zinc-blende cadmium(II) telluride | DD-r²SCANH with spin-orbit coupling | theoretical band-gap energy: 1.57 eV [expt.: band gap 1.44 eV (β, 300 K)]
Sr₃FeN₃ (space group P6₃/m) | r²SCAN | formation energy from the elements: -0.81 eV atom⁻¹
CdZn₃Se₄ (space group I4̄2m) | r²SCAN | density: 5.37 g/cm³ | decomposition energy ΔEd (compound minus competing phases): 8 meV atom⁻¹ | cohesive energy per atom: 2.77 eV atom⁻¹
BaPd4Bi12 (space group Im-3), (100) surface | BEEF-vdW, on RPBE's structures | energy of adsorption Ead of hydrogen at the BEEF-vdW level: 0.42 eV | CO adsorption energy (BEEF-vdW): -0.42 eV | BEEF-vdW adsorption energy difference E_ads(H) − E_ads(CO): 0.84 eV
Zr₃AsN (space group Cmcm) | r²SCAN | formation energy from the elements: -1.45 eV atom⁻¹
double perovskite barium neodymium niobate | r²SCAN | formation energy from the elements: -3.29 eV atom⁻¹
Ba₃CrO₆ (space group Cmc2₁) | r²SCAN | theoretical band-gap energy: 0.94 eV
Ir3Si (space group I4/mcm), (101) surface | RPBE | RPBE molecular adsorption energy of N₂: -0.64 eV
Sc₂GeTe₄ (space group C2/m) | derived from HSE06, and from the study of doping limits (r²SCAN, against HSE06's band edges) | energy span from the hole-doping limit to the electron-doping limit: -0.20 eV
Cd₂₄Be₇CrSe₃₂ (space group P4̄3m) | r²SCAN+rVV10 | mean atomic volume: 25.4 Å3/atom
Zr₃GaO (space group Cmcm), Br in an interstitial position (Brᵢ) | r²SCAN | volume occupied by a single inserted Br atom: 31.7 Å^3 | ΔM_tot of the cell on adding one Br atom: 0.00 Bohr magnetons
lutetium orthoaluminate (space group P6₃cm) | r²SCAN+U, at the ground state's structure | estimated energy separation from the Ce³⁺ 5d state to the conduction band minimum: -0.05 eV
double perovskite Ba₂MnMoO₆ (space group Fm3̄m) | HSE | theoretical band-gap energy: 2.48 eV
RbSbSe₂ (space group P1̄) | DD-r²SCANH with spin-orbit coupling | theoretical band-gap energy: 2.62 eV
Hf₂Pd₃Zn (space group C2/m) | r²SCAN | magnetic moment per atom: 0.00 μB/atom
SrMg₂Cd₉ (space group I4₁/amd) | r²SCAN | mean atomic volume: 23.0 Å3/atom
cubic Sr2Si (space group Fm-3m) | r²SCAN | theoretical band-gap energy: 0.54 eV
ZrAuAl (space group Pnma) | r²SCAN | mean atomic volume: 18.5 Å3/atom
RbHgSbSe₃ (space group P2₁/c) | HSE | theoretical smallest direct gap: 2.22 eV | bandgap calculated with spin–orbit coupling (SOC): 1.79 eV [expt.: optical gap 1.7 eV (roughly, at an unstated temperature, by diffuse reflectance)]
YScO2 (space group R-3m) | r²SCAN+rVV10 | bulk modulus B0: 126 GPa
Fe₂(C₂O₄)(HPO₄)₂·2H₂O (space group P1̄) | r²SCAN+U+rVV10 | magnetic moment per atom: 0.00 μB/atom
Zr₈C₄O(100) surface (space group P4̄m2) | r²SCAN | DFT-r2SCAN adsorption energy of atomic fluorine: -2.817 eV
Mg₂InPN₄ (space group Pc) | r²SCAN | mean atomic volume: 12.0 Å3/atom
MgGa2SnN4 (space group I-4), (102) surface | r²SCAN | surface energy γ: 1.90 J/m^2
Cd2TeI3 (space group P21/c) | r²SCAN+D4 | density: 5.22 g/cm³ | decomposition energy ΔEd (compound minus competing phases): 28 meV atom⁻¹
magnesium indium telluride (space group I4̄) | r²SCAN | density: 5.01 g/cm³ | decomposition energy ΔEd (compound minus competing phases): -11 meV atom⁻¹ | cohesive energy per atom: 2.87 eV atom⁻¹ [expt.: MgIn2Te4 (β-Cu2HgI4 type, I-42m): density 5.39 g/cm³]
PdGe₆₄ (space group R3̄m) | r²SCAN | density: 5.34 g/cm³ | decomposition energy ΔEd (compound minus competing phases): 30 meV atom⁻¹ | cohesive energy per atom: 3.87 eV atom⁻¹
Sc₂Mo₂C₃ (space group C2/m) | r²SCAN | magnetic moment per atom: 0.00 μB/atom
ZnAlAsS (space group R3m) | HSE | formation energy from the elements: -0.79 eV atom⁻¹
LaIr₃(0001) surface (space group R3̄m) | r²SCAN | electron work function: 2.68 eV
ScIr₂O₆ (space group P3̄1m) | r²SCAN | magnetic moment per atom: 0.00 μB/atom
α-gallium germanium telluride | vdW-DF-cx | density: 5.42 g/cm³ | decomposition energy ΔEd (compound minus competing phases): 2 meV atom⁻¹ [expt.: density 5.46 g/cm³ (rhombohedral, calculated from lattice parameters, X-ray)]